{"compound": "AgScOSe", "space_group": "No. 25", "system": "2 GPa", "method": "DFT (LDA)", "remark": "doubtful", "mean magnitude of the group velocity on the Fermi surface [10⁵ m/s]": 5.232}
{"compound": "CoAgCu", "space_group": "No. 44", "system": "6 GPa", "method": "DFT-PBEsol", "mean magnitude of the group velocity on the Fermi surface [10⁵ m/s]": 2.289, "spin polarization around the Fermi energy [%]": -75.94, "largest atomic spin magnetic moment [μB]": 1.531}
{"compound": "LaAlGe", "space_group": "P-6m2", "system": "on the lattice of LaGaGe", "method": "DFT-PBE", "mean magnitude of the group velocity on the Fermi surface [10⁵ m/s]": 3.650}
{"compound": "PbSiCSn", "space_group": "Pmm2", "method": "DFT-PBEsol", "remark": "doubtful", "mean magnitude of the group velocity on the Fermi surface [10⁵ m/s]": 7.453}
{"compound": "MnTe", "space_group": "No. 194", "method": "AM05", "mean magnitude of the group velocity on the Fermi surface [10⁵ m/s]": 3.369, "largest atomic spin magnetic moment [μB]": 3.789, "measured": "ordered moment = 4.62 μB (for Mn, at 2 K, by neutron diffraction, on a single crystal)"}
{"compound": "BaGe", "space_group": "No. 63", "system": "uniaxial strain ∥ [001]: +2%", "method": "DFT-r2SCAN", "remark": "doubtful", "mean magnitude of the group velocity on the Fermi surface [10⁵ m/s]": 3.120}
{"compound": "NbRe2", "space_group": "I4/mmm", "method": "DFT-PBE", "remark": "doubtful", "mean magnitude of the group velocity on the Fermi surface [10⁵ m/s]": 5.917}
{"compound": "In2NAs", "space_group": "No. 156", "method": "DFT-PBE", "remark": "doubtful", "mean magnitude of the group velocity on the Fermi surface [10⁵ m/s]": 3.177}
{"compound": "Nb2MnFe", "space_group": "No. 123", "method": "LAK", "remark": "doubtful", "mean magnitude of the group velocity on the Fermi surface [10⁵ m/s]": 4.685}
{"compound": "hcp Co", "space_group": "No. 194", "system": "biaxially strained by +1.2% in the (0001) plane", "method": "DFT-r2SCAN", "remark": "doubtful", "mean magnitude of the group velocity on the Fermi surface [10⁵ m/s]": 3.565}
{"compound": "Mn2STe", "space_group": "No. 156", "system": "1.5 GPa", "method": "DFT-PBE", "mean magnitude of the group velocity on the Fermi surface [10⁵ m/s]": 1.549, "largest atomic spin magnetic moment [μB]": 4.326}
{"compound": "TaZrCu", "space_group": "No. 107", "method": "DFT-PBEsol", "remark": "doubtful", "mean magnitude of the group velocity on the Fermi surface [10⁵ m/s]": 3.046}